First-principles data

| formula | space group | case | observed | method | result |
|---|---|---|---|---|---|
| Co₈Ga₇Sc₁₇ | Fm3̄m, No. 225 | - | - | DFT (r2SCAN) | energy of formation -0.4 eV per atom |
| O₉P₆W | P6₃/mmc, No. 194 | - | - | hybrid DFT (HSE06) | theoretical band gap 2.9 eV |
| Ti2Fe4AlSiH | Pmmm | - | - | DFT (r2SCAN) | net moment 0.0 μB per atom |
| Pt₄V₃ | Amm2, No. 38 | - | - | DFT (r2SCAN) | bulk modulus 219 GPa |
| Nb2V2N5 | I41/a | - | - | DFT (r2SCAN) | energy of formation -1.2 eV per atom |
| CuMoO₄ | Cmcm, No. 63 | - | CuMoO4 (P-1): volume = 12.68 Å³/atom (diffraction) | DFT (r2SCAN) | volume 13 Å³ per atom |
| ThMn7Pt24 | Amm2 | - | - | DFT (r2SCAN) | volume 16 Å³ per atom |
| LiAgGaAlS4 | I-4 | P on S's site | - | r²SCAN, against HSE06's band edges | defect's acceptor level, above the valence-band top 1.60 eV; defect's deepest level, from the nearer band edge 1.60 eV; peak energy of the acceptor's emission 1.61 eV; defect's classical barrier to capture 1.91 eV |
| Au₂GeP₃ | Pc, No. 7 | - | - | DFT (r2SCAN) | density 8.01 g/cm³; cohesive energy 3.61 eV/atom; states at Fermi level 0.296 per eV per atom |
| 2H-MoTe₂ | - | - | density = 7.7 g/cm³, cohesive energy = 4.05 eV per atom (heats of formation) | r²SCAN+rVV10 | density 7.57 g/cm³; energy above competing phases -79 meV/atom; cohesive energy 3.98 eV/atom |
| GaPtSc | Pnma, No. 62 | - | - | DFT (r2SCAN) | shear modulus 37 GPa; Young's modulus 103 GPa |
| Hf₃O₈Si | I4̄2m, No. 121 | - | - | r²SCAN+rVV10 | theoretical band gap 5.1 eV |
| Ba₂Cl₂PRb | P6₃/mmc, No. 194 | - | - | r²SCAN+rVV10 | shear modulus 14 GPa; Young's modulus 37 GPa |
| BaO₃Po | Pnma, No. 62 | - | - | DFT (r2SCAN) | shear modulus 55 GPa; Young's modulus 143 GPa |
| AsInSe₃ | R3̄, No. 148 | - | - | r²SCAN+rVV10 | volume 26 Å³ per atom |
| Li₂O₆SnV₂ | Pnma, No. 62 | neutral vanadium monovacancy (v(V)), V-rich regime | - | r²SCAN+U | defect formation energy 3.9 eV |